First-principles data

| formula | symmetry | theory | result | measured |
|---|---|---|---|---|
| calcium scandium oxide CaSc$_{2}$O$_{4}$ | Pnma | HSE06 | atomic volume 11.7 Å^3/atom | volume 11.80 Å³/atom (diffraction) |
| ε-InSe | - | r2SCAN+rVV10 | electron band mass 0.12 mₑ | InSe (phase not stated): electron mass 0.143 m_e |
| Ruddlesden-Popper Cs$_{2}$CdCl$_{4}$ | - | r2SCAN+rVV10 with independent particles and HSE06's gap | high-frequency dielectric constant ε$_{∞}$ in the independent-particle approximation 2.88; Abbe number (ν$_{d}$) 39.2; polarization anisotropy of the absorption onset 0.04 eV; theoretical maximum solar cell efficiency for a film 500 nm thick 0.0 %; linear absorption coefficient at a wavelength of 589 nm 0.00 per μm | - |
| Zr-Tc compound ZrTc$_{2}$ | Fd$\bar{3}$m | derived from r2SCAN and from Eliashberg theory (on PBEsol's linear response) | thermodynamic critical magnetic field at 0 K 437 mT | - |